Simulation summary

formula; symmetry; case; theory; remark; result; experiment
scandium indium aluminum nitride ScInAlN3; P3m1; +3% uniaxial strain along [0001]; PBEsol; -; mean transverse normal strain -0.489 %; -
gallium aluminum oxide GaAlO3; R3m; +1% biaxial strain in the (0001) plane, other dimensions held; LDA; doubtful: it relaxed to a cell whose proportions differ from the given one's by over 8%; theoretical minimum direct band gap 2.747 eV; GaAlO3 (alloy, R-3c): band gap = 6.45 eV (film, XPS energy-loss onset)
Al2SbP; P-4m2; -; PET-MAD-S 1.6+D3(BJ) (machine-learned potential); -; ΔE_mix vs. F-43m AlP and F-43m AlSb 81.26 meV/atom; -
CdZnSSe; P3m1; on the lattice of HgZnSSe; PBEsol; -; bulk modulus K 57 GPa; -
SiGe; P-3m1; +2.4% uniaxial strain along [0001]; PBEsol; -; "isotropic shear modulus μ (Hill approximation) 52.27 GPa; VRH Young's modulus 127.1 GPa; elastic constant C11 155.5 GPa; elastic constant C12 45.05 GPa; elastic constant C13 25.05 GPa; elastic constant C33 168.2 GPa"; -
CsO3Cl; R3m; -; GW (G₀W₀@PBE); doubtful: the step to a band edge, which was taken from another method's bands, may not hold here; theoretical E_gap 8.75 eV; -
cubic Na2S; -; at 6 GPa; PET-MAD-S 1.6 (machine-learned potential); -; volume 19.7 A^3/atom; Na2S (Fm-3m) at ambient pressure: volume = 23.39 Å³/atom (diffraction)
PdBe intermetallic; Pm-3m; on the lattice of PdCu; PBE; -; "DOS within ~0.2 eV of E_F 0.484 states/eV per atom; Fermi velocity averaged over the Fermi surface 6.066 10⁵ m/s"; -